Computed values

Q: What does r2SCAN meta-GGA give for monoclinic CuAlGe2P4 in Pc?
A: The mass density is 3.84 g/cm3, the energy above the lowest-energy combination of other phases is 13 meV atom⁻¹ and the cohesive energy is 3.88 eV atom⁻¹.

Q: What does DFT (PBEsol) give for cubic USi3 in Pm-3m?
A: The net magnetic moment μ is 0.00 μB per atom.

Task: estimate the r2SCAN+rVV10 result for monoclinic MnIn17Ga18As35Te in Pm.
Answer: formation energy per atom -0.38 eV atom⁻¹

Q: What does r2SCAN meta-GGA give for ScHfFe4 in P63mc?
A: The shear modulus μ is 81 GPa and the Young's modulus is 204 GPa.

Task: estimate the r2SCAN+rVV10 result for trigonal Cs4Ag21Cd12 in P-3 (remark: the magnetic order is undecided).
Answer: largest atomic magnetic moment 0.05 μB, μ_0M_s 0.01 T and magnitude of the spin polarisation of the Fermi-level density of states 7 %

Q: What does r2SCAN meta-GGA give for monoclinic NiIn4Nb5O20 in P2/c?
A: The largest atomic magnetic moment is 1.96 μB, the μ_0M_s is 0.00 T and the ferromagnetic stabilization energy relative to the lowest competing magnetic order is -5 meV per magnetic atom.

Task: estimate the optB88-vdW result for LiInI3 in R-3.
Answer: mass density 4.56 g/cm3 and energy above the lowest-energy combination of other phases 66 meV atom⁻¹

Task: estimate the r2SCAN meta-GGA result for orthorhombic CaZn2AsN in Cmcm.
Answer: mass density 5.24 g/cm3, energy above the lowest-energy combination of other phases 93 meV atom⁻¹ and cohesive energy 3.12 eV atom⁻¹

Task: estimate the r2SCAN+U result for tetragonal LiMgNiScO4 in P4/mmm.
Answer: largest atomic magnetic moment 1.66 μB, μ_0M_s 0.00 T and ferromagnetic stabilization energy relative to the lowest competing magnetic order -84 meV per magnetic atom

Task: estimate the r2SCAN meta-GGA result for monoclinic Al2SnF8 in P2/c.
Answer: shear modulus μ 37 GPa and Young's modulus 86 GPa

Task: estimate the HSE06 hybrid DFT result for orthorhombic CsDyCdSe3 in Cmcm (remark: 4f levels left out).
Answer: calculated energy gap 3.07 eV
Measurements on it find a band gap of 2.51 eV (single crystal, (001) face).

Task: estimate the r2SCAN+U result for MoO(OH) in Pnma.
Answer: shear modulus μ 51 GPa and Young's modulus 135 GPa

Task: estimate the r2SCAN meta-GGA result for orthorhombic Ga2P3N7 in P21212.
Answer: mass density 4.33 g/cm3 and cohesive energy 4.48 eV atom⁻¹

Q: What does r2SCAN meta-GGA give for orthorhombic CaAu(010) surface in Cmcm?
A: The γ_surf is 0.62 J/m².

Task: estimate the r2SCAN+U result for cubic Na3Dy4BiCu24O32 in Im-3.
Answer: mass density 7.11 g/cm3, energy above the lowest-energy combination of other phases 43 meV atom⁻¹ and D(EF) 0.14 per eV per atom

Q: What does r2SCAN meta-GGA give for orthorhombic Mg6GeO8(100) surface in Cmmm?
A: The γ_surf is 2.43 J/m².

Q: What does r2SCAN meta-GGA give for hexagonal Re4CN in P-6m2?
A: The shear modulus μ is 243 GPa and the Young's modulus is 612 GPa.

Q: What does the RPA on parting layers (on PBEsol's orbitals, with r2SCAN+D4's spacing and relaxation) give for BiV2Te3I in P3m1?
A: The ACFDT-RPA exfoliation energy E_exf is 12.4 meV Å⁻².

Q: What does r2SCAN meta-GGA give for the (40-41) surface of Cd3Hf5O13 in R-3?
A: The IP is 6.29 eV.

Task: estimate the DD-RSH-CAM result for ilmenite-type CaSnO3.
Answer: calculated Eg (DD-RSH-CAM) 6.32 eV
In the lab, CaSnO3 (R-3) shows a band gap of 4.4 eV (powder, optical absorption).

Q: What does r2SCAN meta-GGA give for tetragonal Ta4MoFe(102) surface in P4/mmm?
A: The workfunction is 4.20 eV.

Task: estimate the r2SCAN meta-GGA result for tetragonal NaPt4Si3 in P4/mmm.
Answer: elongation of the equilibrium crystal shape 1, equilibrium morphology flatness 1.08, fractional area of the dominant set of symmetry-equivalent faces on the Wulff polyhedron 52 %, average surface energy of the equilibrium crystal shape 1.17 J/m², formation energy ΔEf for a 5 nm crystallite -0.574 eV atom⁻¹ and Wulff crystal sphericity 0.93

Task: estimate the r2SCAN meta-GGA result for trigonal Co2HfTe2 in P-3m1.
Answer: volume 22.7 Å³/atom

Task: estimate the r2SCAN meta-GGA result for a single copper impurity atom in orthorhombic ordered W0.5Mo0.5CoB in Pmn21.
Answer: solution energy of Cu 0.99 eV, solution energy of Cu referenced to its chemical potential at saturation 0.99 eV, V(cell with one Cu solute) − V(pristine cell) 1.4 Å^3 and enthalpy of solution at saturation relative to that from the pure element 0.00 eV